In the lab, LaNbO4 (C2/c) shows a volume of 13.85 Å³/atom (diffraction). According to TM, LaNbO4 (I41/a) has a mean atomic volume of 14.0 Å3/atom. At the DFT (PBEsol) level, orthorhombic ScIn$_2$AlN$_4$ (Cmmm, No. 65) shows a mean atomic volume of 11.3 Å3/atom. At the HSE06 hybrid DFT level, monoclinic KNa$_2$TlBr$_4$ (P2/m, No. 10) shows a mean atomic volume of 32.1 Å3/atom. When SbBiO4 (C2/c) is measured, the volume is 12.86 Å³/atom (293 K, diffraction). At the HSE06 hybrid DFT level, kyawthuite (SbBiO$_4$) shows a mean atomic volume of 13.4 Å3/atom. According to HSE06 hybrid DFT, B2Al4P5As (P3m1) has a mean atomic volume of 17.9 Å3/atom. At the r2SCAN meta-GGA level, monoclinic BaKAuF$_6$ (C2, No. 5) shows a mean atomic volume of 19.2 Å3/atom. At the GFN1-xTB (tight binding) level, Zr3SSe5 (P3m1) (remark: doubtful: it relaxed to a cell whose proportions differ from the given one's by over 8%) shows a mean atomic volume of 23.9 Å3/atom. Experiment gives unstrained OsB2 (Pmmn) a volume of 9.14 Å³/atom (diffraction). According to PET-OMat-S (machine-learned potential), RuB2-type osmium diboride (+1% isotropic strain within the (001) plane) has a mean atomic volume of 9.4 Å3/atom. In the lab, unstrained KN3 (I4/mcm) shows a volume of 16.62 Å³/atom (diffraction). At the r2SCAN+D3(BJ) level, tetragonal KN3 (I4/mcm) (-3% uniaxial strain along [100]) shows a mean atomic volume of 15.7 Å3/atom. According to PET-OMat-S (machine-learned potential), tetragonal YZrPt (P4/nmm, No. 129) has a mean atomic volume of 24.4 Å3/atom. At the rVV10 level, monoclinic Y$_2$In$_2$Se$_3$S$_3$ (Cm, No. 8) shows a mean atomic volume of 27.7 Å3/atom. At the PET-MAD-S 1.6 (machine-learned potential) level, ZrV2Ru3 (P4/mmm) shows a mean atomic volume of 14.9 Å3/atom.